LiO2 (Cccm); DFT-HSE06; mean atomic volume: 12.4 Å3/atom; vs experiment: LiO2 (Fm-3m): volume = 8.59 Å³/atom (diffraction)
YbS2 (Pa-3); DFT-r2SCAN; mean atomic volume: 23.3 Å3/atom; vs experiment: YbS2 (P4/nmm): volume = 19.06 Å³/atom (diffraction)
ScHf3N5 (P-1); DFT-r2SCAN; mean atomic volume: 12.8 Å3/atom
PtIrBr7 (Cmc21), no spin; r²SCAN+rVV10; mean atomic volume: 27.0 Å3/atom
dicobalt nitride (Pn-3m); DFT-r2SCAN; mean atomic volume: 12.0 Å3/atom; vs experiment: Co2N (Pnnm): volume = 9.52 Å³/atom (diffraction)
YHg2 (P6/mmm); DFT-r2SCAN; mean atomic volume: 23.8 Å3/atom; vs experiment: volume = 23.23 Å³/atom (diffraction)
Ba2SnMo2N4 (P21); DFT-r2SCAN; mean atomic volume: 20.8 Å3/atom
PdV2S6 (P-31m); DFT-r2SCAN; mean atomic volume: 19.2 Å3/atom
CoGeNS2 (P21/c); r²SCAN+rVV10; mean atomic volume: 14.9 Å3/atom
MoAgSi2 (Pmmn); DFT-r2SCAN; mean atomic volume: 15.3 Å3/atom
ZrOSe (P213); r²SCAN+rVV10; mean atomic volume: 16.5 Å3/atom
CaMn2GeN4 (P21/c); DFT-r2SCAN; mean atomic volume: 11.6 Å3/atom